First-principles data

- trigonal Ge4 S7 Se1 in P3m1, (0001) biaxial strain, ε = +2%: r2SCAN+D3(BJ) calculated smallest direct gap 0.849 eV
- tetragonal Ge1 O8 Si1 Zn4 in I-4: DFT-PBEsol (remark: doubtful) reciprocal of the direction-averaged inverse hole effective mass 2.801 m0
- monoclinic Ni2 Pt1 Ru1 Si4 in Pm, (001) biaxial strain, ε = +1.6%: DFT-PBE cell volume per atom 14 Å³ per atom
- RuIrCu6Al8 in Cmmm, +1% uniaxial strain along [100]: DFT-PBE d_max from Cu to its first coordination shell 3.100 Å, ⟨ε⊥⟩ -0.407 %
- orthorhombic zinc metagermanate in Ibam: MACE-MPA-0 (machine-learned potential) cell volume per atom 15 Å³ per atom
- rhombohedral Pb2 S1 Se1 in R-3m: DFT-PBE calculated band gap 0.3 eV [experimental value: PbS0.5Se0.5 (alloy, Fm-3m): band gap 0.33 eV (300 K)]
- rhombohedral strontium hafnate in R3m: DFT-PBEsol (remark: doubtful) average nearest-neighbor distance 2.185 Å
- SrCeO3 in P3m1: MACE-MPA-0 (machine-learned potential) (remark: without LO-TO splitting) maximum zone-center phonon frequency (no LO-TO splitting) 492 cm⁻¹
- orthorhombic La1 Na1 O6 Zr2 in Imm2: revTPSS (remark: doubtful: it includes the strain energy of another functional's geometry) E_f -3.2 eV/atom
- monoclinic As2 Ga3 P1 in Cm, Cm site ordering: MACE-MPA-0 (machine-learned potential) E_f -0.4 eV/atom
- tetragonal Ga1 N4 Sc2 Y1 in P4mm: MACE-MPA-0 (machine-learned potential) cell volume per atom 12 Å³ per atom
- trigonal Ge2 Sb1 Sc1 Te5 in P3m1, (0001) biaxial strain, ε = -3%: rev-vdW-DF2 length of lattice vector a 4.087 Å, lattice parameter c 17.47 Å, density 6.240 g cm⁻³, average nearest-neighbor distance 2.901 Å, minimum first-shell distance around Sb 2.948 Å, d_max from Sb to its first coordination shell 3.254 Å
- monoclinic Cl2 Cu1 F1 V1 in P2/m: DFT (LDA) (remark: not the ground state) total magnetic moment per atom 0.6 μB per atom
- t-hafnium oxide, under biaxial strain of +1.6% in the (001) plane, other dimensions fixed: SevenNet-l3i5 (machine-learned potential) strain energy per atom 10.33 meV/atom, half-trace of the in-plane stress tensor (compression negative) 8.961 GPa
- rutile tin dioxide in P42/mnm, [100], [001] shear strain component = +1.5%: HSE06@PBE calculated band gap 2.4 eV [experimental value: unstrained SnO2 (rutile, P42/mnm): band gap 3.5 eV]
- tellurium-I, (0001) biaxial strain, ε = -2%: DFT-PBEsol lowest q = 0 optical phonon frequency ν_opt (minus sign if imaginary) 78.78 cm⁻¹
- hexagonal Cu2 Se1 Te1 in P-6m2, -0.8% uniaxial deformation along [0001]: DFT-PBEsol cell volume per atom 18 Å³ per atom
- B2 ScCd in Pm-3m: RPBE calculated band gap 0.0 eV
- monoclinic Ge1 Ni6 Pt2 Si7 in Pm, at a pressure of 10 GPa: DFT-PBE d_max from Ni to its first coordination shell 2.799 Å, volume change -5.253 %
- monoclinic C3 Ge13 in Cm: DFT-PBE density 5.268 g cm⁻³, average nearest-neighbor distance 2.231 Å, length of lattice vector a 24.96 Å, b 3.773 Å, lattice parameter c 6.589 Å, β angle of the conventional unit cell 95.12 deg
- wurtzite beryllium oxide in P63mc, (10-10) biaxial strain, ε = +1.6%: Tersoff (force field) strain energy per atom 5.935 meV/atom, half-trace of the in-plane stress tensor (compression negative) 7.795 GPa
- trigonal Al1 B1 Ga1 N3 in P3m1: DFT (LDA) cell volume per atom 9 Å³ per atom
- CaZrO3 in P3m1, -2% biaxial strain in the (0001) plane: rigid-ion Morse (force field) lowest q = 0 optical phonon frequency ν_opt (minus sign if imaginary) 175.5 cm⁻¹
- orthorhombic Mg1 Se2 Zn1 in Cmmm: DFT-PBEsol reciprocal of the direction-averaged inverse hole effective mass 0.596 m0
- BN in P-6m2, -1% biaxial strain in the (0001) plane: rev-vdW-DF2 lowest q = 0 optical phonon frequency ν_opt (minus sign if imaginary) 50.36 cm⁻¹
- RbLaSn2O6 in I-42m: DFT-PBEsol E_f -2.1 eV/atom
- ScFe5Sn2C2 in I4/mmm: DFT-PBE (remark: not the ground state) cell volume per atom 13 Å³ per atom
- NbWS4 in Cm, -4.5% uniaxial strain along [010]: r2SCAN+D3(BJ) length of lattice vector a 12.30 Å, b 3.108 Å, lattice parameter c 5.710 Å, density 6.252 g cm⁻³, average nearest-neighbor distance 2.408 Å, minimum first-shell distance around S 2.395 Å
- orthorhombic C2 Ni1 Y1 in Amm2: DFT-PBEsol density of electronic states g(E) within roughly 0.2 eV on either side of the Fermi level 0.317 states/eV per atom, mean magnitude of the group velocity on the Fermi surface 3.561 10⁵ m/s, polarization-averaged intraband plasma energy 3.117 eV, direction-averaged resistivity scaling figure of merit (ρ0λ) 20.59 10⁻¹⁶ Ω m²
- AuGa2 in Fm-3m: DFT-PBEsol length of lattice vector a 6.100 Å, density 9.843 g cm⁻³, average nearest-neighbor distance 2.641 Å [experimental value: a = 6.07 Å (fluorite type (C1))]
- hexagonal Al2 N3 Sc1 in P63mc: DFT-PBEsol (remark: without LO-TO splitting) maximum zone-center phonon frequency (no LO-TO splitting) 809 cm⁻¹
- monoclinic cuprous aluminum tetrachloride in P2/m, +2.4% uniaxial deformation along [100]: DFT-HSE06 calculated smallest direct gap 3.655 eV [experimental value: unstrained CuAlCl4 (P-42c): optical gap 4.3 eV (powder, diffuse reflectance edge)]